[rev-vdW-DF2] intermetallic MnBi in P6_3/mmc: electronic DOS in a window of about ±0.2 eV centered on the Fermi energy = 0.515 states/eV per atom, mean Fermi velocity ⟨v_F⟩ = 5.199 10⁵ m/s, spin polarisation of the electronic states near the Fermi level = 1.93 %, largest on-site spin moment = 3.434 Bohr magnetons [measured: ordered moment 3.9 μB (for Mn, at 5 K, by neutron diffraction, on a single crystal)]
[r²SCAN] tungsten carbide (W6C5) in C2/m, (1 1 0) facet, 4.4 Å thick film: electronic DOS in a window of about ±0.2 eV centered on the Fermi energy = 0.472 states/eV per atom
[LDA] (1 0 1) C16 Al2Cu surface, 7.6 Å thick film: electronic DOS in a window of about ±0.2 eV centered on the Fermi energy = 0.377 states/eV per atom
[LDA] (1 1 0) β-Sn surface, 8.4 Å thick film (remark: doubtful): electronic DOS in a window of about ±0.2 eV centered on the Fermi energy = 0.596 states/eV per atom